DFT results

According to r2SCAN+rVV10, orthorhombic Pb2AlCl7 (space group Pmn2_1, #31) has a formation energy with respect to competing phases of 25 meV atom⁻¹. In the lab, MnTe (P63/mmc) shows a cohesive energy of 585 kJ/mol, or 3.03 eV per atom (heats of formation). In the lab, MnTe (hexagonal, P63/mmc) shows a density of 6 g/cm³ (298 K). According to r2SCAN+rVV10, MnTe (space group I4/mmm) has a ρ of 5.52 g/cm³, a cohesive energy of 3.46 eV/atom and an electronic density of states at the Fermi level N(EF) of 0.111 per eV per atom. According to r2SCAN, hexagonal LuTc2 (space group P6_3/mmc, #194) has a magnetic moment per atom of 0.00 μ_B/atom. According to r2SCAN+rVV10, hexagonal Rb2K2AuBi (space group P-6m2, #187) has a ρ of 4.69 g/cm³, a formation energy with respect to competing phases of 57 meV atom⁻¹ and a cohesive energy of 2.02 eV/atom. Experiment gives Li4GeS4 (orthorhombic, Pnma) a density of 2.255 g/cm³ (calculated from X-ray cell). According to r2SCAN, triclinic Li4GeS4 (space group P-1, #2) has a ρ of 2.21 g/cm³ and a cohesive energy of 3.60 eV/atom. At the PBE level, monoclinic CsLaGeS4 (space group P2_1, #4) shows a formation energy per atom of -1.35 eV/atom. At the r2SCAN+U level, tetragonal CoTaO4 (space group I4_1md, #109) (no spin) shows a ρ of 8.19 g/cm³. According to r2SCAN, Mn4RuPd3 (space group I4/mmm) has a maximum local magnetic moment of 3.99 Bohr magnetons, a spontaneous magnetization of 0.00 T, an abs(P(EF)) of 0.0 % and a lowest energy among non-FM spin configurations, referenced to FM of -48 meV per magnetic atom. In the lab, MgGa2Se4 (I-4) shows a band gap of 2.96 eV (defect chalcopyrite-like, tetragonal, powder, 300 K, UV-Vis-NIR diffuse reflectance). At the HSE06 level, MgGa2Se4 (space group I-4) shows a computed direct band gap of 2.97 eV. According to r2SCAN+rVV10, orthorhombic SeO2 (space group Pbcm, #57) has a bulk modulus B of 31 GPa. At the r2SCAN level, Sr2(SeO3)(SeO4) (space group P21) shows a formation energy per atom of -1.93 eV/atom. According to r2SCAN, hexagonal ZrNbSn (space group P6_3/mmc, #194) has a ρ of 8.17 g/cm³, a cohesive energy of 5.45 eV/atom and an electronic density of states at the Fermi level N(EF) of 0.75 per eV per atom. At the G0W0 from r2SCAN level, monoclinic Sr(BrO3)2 (space group Cc, #9) shows a computed smallest vertical QP gap minus fundamental QP gap (G₀W₀ without e–h interaction) of 0.00 eV. At the r2SCAN level, hexagonal K3Au5 (space group P6_3/mmc, #194) shows a V/N of 25.4 Å³ per atom. According to r2SCAN+U, spinel CdFe2O4 (space group Fd-3m) has a maximum local magnetic moment of 4.02 Bohr magnetons, a spontaneous magnetization of 0.00 T and a lowest energy among non-FM spin configurations, referenced to FM of -19 meV per magnetic atom. According to r2SCAN, monoclinic Na5InS4 (space group P2_1/m, #11) has a ρ of 2.56 g/cm³, a formation energy with respect to competing phases of -15 meV atom⁻¹ and a cohesive energy of 3.19 eV/atom.